Calculated properties

Calculations on XeF2 (space group I4/mmm) with rVV10 (remark: without LO-TO splitting) yield a highest optical phonon frequency at Γ of 451 1/cm. With SevenNet-l3i5 (machine-learned potential), we obtain for SrZn$_2$PbTe$_4$ (space group P2/m) (remark: without LO-TO splitting) a highest optical phonon frequency at Γ of 221 1/cm. Calculations on TiPdCuIn (space group F-43m) with PET-OMat-S (machine-learned potential) (remark: without LO-TO splitting) yield a highest optical phonon frequency at Γ of 191 1/cm. With SevenNet-0 (machine-learned potential), we obtain for Fe$_2$Co$_5$ (space group R$\bar{3}$m) (remark: without LO-TO splitting) a highest optical phonon frequency at Γ of 359 1/cm. Calculations on Fe$_5$B$_2$ (space group Cmmm) with SevenNet-0 (machine-learned potential) (remark: without LO-TO splitting) yield a highest optical phonon frequency at Γ of 675 1/cm. Calculations on LuHfTi$_2$N$_4$ (space group P2/m) with PET-OMat-S (machine-learned potential) (remark: without LO-TO splitting) yield a highest optical phonon frequency at Γ of 596 1/cm. Calculations on Sn$_2$Cd$_4$Se$_3$Te$_3$ (space group Cm) with PET-OMat-S (machine-learned potential) (remark: without LO-TO splitting) yield a highest optical phonon frequency at Γ of 173 1/cm. With PET-MAD-S 1.6 (machine-learned potential), we obtain for ZnP$_2$ (space group Pna2$_1$) (remark: without LO-TO splitting) a highest optical phonon frequency at Γ of 455 1/cm. With PET-OMat-S (machine-learned potential), we obtain for BaRu3Ni2 (space group P6/mmm) (remark: without LO-TO splitting) a highest optical phonon frequency at Γ of 224 1/cm. Calculations on WPt4Ni3 (space group I4/mmm) with PET-OMat-S (machine-learned potential) (remark: without LO-TO splitting) yield a highest optical phonon frequency at Γ of 222 1/cm. Calculations on Hf8NiAg3 (space group P4/mmm) with PET-OMat-S (machine-learned potential) (remark: without LO-TO splitting) yield a highest optical phonon frequency at Γ of 162 1/cm. Calculations on TiW4 (space group I4/m) with PBEsol (remark: without LO-TO splitting) yield a highest optical phonon frequency at Γ of 296 1/cm. With SevenNet-l3i5 (machine-learned potential), we obtain for CoNb6 (space group I4/mmm) (remark: without LO-TO splitting) a highest optical phonon frequency at Γ of 210 1/cm. Measurements on S (R-3) at ambient pressure find a highest zone-centre phonon of 471 cm⁻¹ (183 K, Raman). Calculations on cyclohexasulfur (S) (under an applied pressure of 0.5 GPa) with rev-vdW-DF2 (remark: without LO-TO splitting) yield a highest optical phonon frequency at Γ of 437 1/cm. With PET-MAD-S 1.6+D3(BJ) (machine-learned potential), we obtain for NaCu$_3$ZrSe$_2$S$_2$ (space group Cmm2) (remark: without LO-TO splitting) a highest optical phonon frequency at Γ of 451 1/cm. Calculations on Ta4FeIr3 (space group I4/mmm) with PBEsol (remark: without LO-TO splitting) yield a highest optical phonon frequency at Γ of 221 1/cm. Calculations on SrAgAs (space group P-6m2) with HSE06 (remark: without LO-TO splitting) yield a highest optical phonon frequency at Γ of 178 1/cm. Calculations on Cu2TiF6 (space group P-31m) with r2SCAN (remark: without LO-TO splitting) yield a highest optical phonon frequency at Γ of 512 1/cm. Calculations on Ni8Sn3 (space group C2/m) with r2SCAN (remark: without LO-TO splitting) yield a highest optical phonon frequency at Γ of 256 1/cm. Calculations on Ta2Re2S6TeSe (space group Cm) with PET-OMAD-S (machine-learned potential) (remark: without LO-TO splitting) yield a highest optical phonon frequency at Γ of 407 1/cm. With PBEsol, we obtain for Au$_9$Li$_2$Cu (space group Cmmm) (remark: without LO-TO splitting) a highest optical phonon frequency at Γ of 409 1/cm. With r2SCAN, we obtain for CeNiSi (space group P6$_3$/mmc) (remark: without LO-TO splitting) a highest optical phonon frequency at Γ of 329 1/cm. Calculations on Ba$_2$La$_2$O$_5$ (space group P2$_1$/c) with SevenNet-l3i5 (machine-learned potential) (remark: without LO-TO splitting) yield a highest optical phonon frequency at Γ of 480 1/cm. Calculations on MgLa$_2$CoAu (space group P4/mmm) with MACE-MPA-0 (machine-learned potential) (remark: without LO-TO splitting) yield a highest optical phonon frequency at Γ of 373 1/cm. Calculations on Cu$_6$SnMoS$_8$ (space group F$\bar{4}$3m) with MACE-MPA-0 (machine-learned potential) (remark: without LO-TO splitting) yield a highest optical phonon frequency at Γ of 435 1/cm. With HSE06, we obtain for Cu$_9$Hg$_2$Ge (space group P4/mmm) (remark: without LO-TO splitting) a highest optical phonon frequency at Γ of 204 1/cm. Calculations on ZnAl4Sb4S (space group R3m) with PBEsol (remark: without LO-TO splitting) yield a highest optical phonon frequency at Γ of 429 1/cm. Calculations on Mg$_5$RhAg (space group P4/mmm) with HSE06 (remark: without LO-TO splitting) yield a highest optical phonon frequency at Γ of 300 1/cm. Calculations on Re$_3$Pt$_{12}$Cu (space group P4/mmm) with SevenNet-0 (machine-learned potential) (remark: without LO-TO splitting) yield a highest optical phonon frequency at Γ of 152 1/cm. Calculations on Zr$_3$Ir$_2$Cu (space group Cmmm) with SevenNet-l3i5 (machine-learned potential) (remark: doubtful: it relaxed to a cell whose proportions differ from the given one's by over 8%; without LO-TO splitting) yield a highest optical phonon frequency at Γ of 189 1/cm. Calculations on Ta$_3$Mo$_4$ (space group I4mm) with EAM (force field) (remark: without LO-TO splitting) yield a highest optical phonon frequency at Γ of 222 1/cm. With PET-OMat-S (machine-learned potential), we obtain for Cu$_2$ZnVS$_4$ (space group I$\bar{4}$) (remark: without LO-TO splitting) a highest optical phonon frequency at Γ of 393 1/cm.